{"compound": "Cs2Be2BrCl5", "space_group": "Cm", "method": "DFT-r2SCAN", "CBM effective mass [m0]": 0.41}
{"compound": "orthorhombic LiNi₂AsP", "space_group": "Cmcm", "method": "DFT (LDA)", "remark": "doubtful: it includes the strain energy of another functional's geometry", "enthalpy of mixing ΔH_mix from the I4/mmm end members LiNi₂P₂ and LiNi₂As₂ [meV atom⁻¹]": 8.702}
{"compound": "orthorhombic BaLaAgS₃", "space_group": "Cmcm", "method": "DFT-PBEsol", "calculated direct gap E_g,dir [eV]": 2.026}
{"compound": "cubic Hg₃Te₂Cl₂", "space_group": "I2₁3", "observed": "a = 9.326 Å (cubic), density = 7.12 g/cm³ (powder)", "method": "DFT-r2SCAN", "a [Å]": 9.459, "calculated density [g/cm3]": 7.281, "average nearest-neighbor distance [Å]": 2.788}
{"compound": "Ba2Te2SeS3", "space_group": "Fmm2", "method": "DFT-PBEsol", "D(E) averaged from about 0.4 eV below to about 0.4 eV above E_F [states/eV per atom]": 0.181, "highest zone-center phonon frequency of the computed cell [cm-1]": 238.0}
{"compound": "cubic Li₂AuSi", "space_group": "F-43m", "method": "r²SCAN+SOC", "D(E) averaged from about 0.2 eV below to about 0.2 eV above E_F [states/eV per atom]": 0.242, "average electron speed at the Fermi level [10⁵ m/s]": 9.672}
{"compound": "trigonal ordered Pb₂CdSe₂.₅Te₀.₅", "space_group": "P-3m1", "system": "+1.5% biaxial strain in the (0001) plane", "method": "PET-MAD-S 1.6 (machine-learned potential)", "E(ε) − E(0) [meV atom⁻¹]": 2.676, "half-trace of the in-plane stress tensor (compression negative) [GPa]": 1.014}
{"compound": "monoclinic Ag₂CuAl₃", "space_group": "Pm", "method": "DFT-HSE06", "calculated band gap [eV]": 0.0}
{"compound": "orthorhombic ordered Sn₀.₅Ge₀.₅", "space_group": "Pmna", "system": "+2% uniaxial strain along [010]", "method": "DFT-HSE06", "calculated band gap [eV]": 0.0}
{"compound": "LiInS2", "space_group": "R-3m", "observed": "LiInS2 (Pna21): highest zone-centre phonon = 400.4 cm⁻¹ (single crystal, polarized infrared reflectivity fit)", "method": "DFT-PBEsol", "remark": "without LO-TO splitting", "highest-frequency Γ mode without LO–TO splitting [cm-1]": 310}
{"compound": "orthorhombic Ag₂AlF₅", "space_group": "Immm", "method": "r²SCAN+D3(BJ)-ATM", "remark": "without LO-TO splitting", "highest-frequency Γ mode without LO–TO splitting [cm-1]": 604}
{"compound": "rhombohedral AuInSe₂", "space_group": "R-3m", "method": "DFT-HSE06", "enthalpy of formation [eV atom⁻¹]": -0.4}
{"compound": "trigonal IrAg₂CuAl₄", "space_group": "P3m1", "system": "-1.6% uniaxial strain along [11-20]", "method": "DFT-HSE06", "D(E) averaged from about 0.2 eV below to about 0.2 eV above E_F [states/eV per atom]": 0.182, "E(ε) − E(0) [meV atom⁻¹]": 1.729, "uniaxial stress (+ tensile, − compressive) [GPa]": -1.941}
{"compound": "trigonal Cd₂HgZn₃S₆", "space_group": "P3m1", "system": "+2% biaxial strain in the (10-10) plane, other dimensions held", "method": "DFT-PBEsol", "remark": "doubtful", "static dielectric constant κ": 12}
{"compound": "rhombohedral ordered Cd₀.₇₅Zn₀.₂₅Se₀.₂₅Te₀.₇₅", "space_group": "R3m", "system": "-2.25% biaxial strain in the (10-10) plane, other dimensions held", "method": "DFT (LDA)", "calculated band gap [eV]": 0.3}
{"compound": "hexagonal SrZn₂", "space_group": "P6/mmm", "method": "SevenNet-0 (machine-learned potential)", "enthalpy of formation [eV atom⁻¹]": -0.2}